MnNi₂Sb (P4/mmm) by DFT-PBEsol (remark: doubtful: it relaxed to a cell whose proportions differ from the given one's by over 8%) => formation energy -0.13 eV atom⁻¹
MnRhCoSi (F4̄3m), -3% biaxial strain in the (001) plane by DFT (LDA) => density of electronic states g(E) within roughly 0.2 eV on either side of the Fermi level 0.582 states/eV per atom, average Fermi velocity 3.189 10⁵ m/s, spin polarisation near the Fermi level -1.98 %, largest local magnetic moment (spin contribution) 3.064 μB, MAE (positive for easy axis) 0.113 meV per atom, magnetocrystalline anisotropy energy per unit volume (positive values favor an easy axis) 1.536 MJ/m³
BaSrNH (Cm), -2% biaxial strain in the (010) plane by DFT-r2SCAN => E_strain 4.443 meV per atom, half-trace of the in-plane stress tensor (compression negative) -1.542 GPa
LaCmBr3Cl3 (P-6), +3% uniaxial strain along [11-20] by DFT-r2SCAN => net magnetization 0.88 μB per atom
BaZn₂Si (Pmmn) by BEEF-vdW => average volume per atom 23.2 Å³ per atom
ordered Sn₀.₇₅Si₀.₂₅SSe (P2/m), +1.5% biaxial strain in the (100) plane, other dimensions held by HLE17 => harmonic mean of the directional hole effective masses 1.767 m_e
Hf₃ScP₄ (P3m1) by DFT (LDA) => density of electronic states g(E) within roughly 0.2 eV on either side of the Fermi level 0.329 states/eV per atom
HfZrMoTiO₈ (P222), +1.6% uniaxial strain along [010] by DFT-r2SCAN => average volume per atom 10.7 Å³ per atom
LiTiPb2O6 (R3), +3% uniaxial strain along [1-100] by TASK => density of electronic states g(E) within roughly 0.2 eV on either side of the Fermi level 0.284 states/eV per atom
Mg4Pd3Cd (R-3m) by PET-OMat-S (machine-learned potential) => average volume per atom 17.3 Å³ per atom
SiO2 (P21) by DFT-r2SCAN => electron effective mass m* 0.55 m_e [expt.: SiO2 (amorphous): electron mass = 0.5 m_e (film, tunnelling effective mass, thermally grown thin oxide, Fowler-Nordheim tunnelling)]
CdTiPt6 (P4/mmm) by DFT-r2SCAN => crystallographic density Dx 17.74 g/cm^3, average nearest-neighbor distance 2.753 angstrom, a-axis length 3.970 angstrom, lattice parameter c 7.904 angstrom, average nearest-neighbor distance at the 12-coordinate Cd site 2.848 angstrom
SnSeTe, two-dimensional crystal, +1% biaxial strain in its plane by DFT-HSE06 => electron affinity χ 5.57 eV
NaCa3Ta4N8 (R-3m), +1.5% uniaxial strain along [11-20] by WC => density of electronic states g(E) within roughly 0.4 eV on either side of the Fermi level 0.313 states/eV per atom
C₈H₆N₂O₂S₄ (P1̄) by r²SCAN+D3(BJ) => average volume per atom 12.2 Å³ per atom [expt.: volume = 12.81 Å³/atom (298 K, diffraction)]
MgSc₂GeO₆ (R3), on the lattice of MgSc2HfO6 by DFT-HSE06 => theoretical Eg 5.51 eV